Simulation summary

## zincblende InN, biaxial ε_∥ = +2.4%, (001) plane
DFT-LDA results
average volume per atom: 15.2 Å^3/atom
measured: unstrained InN (P63mc): volume = 15.39 Å³/atom (diffraction)

## Au2CdGeTe4 (I-42m, #121)
HSE06 hybrid DFT results
average volume per atom: 31.6 Å^3/atom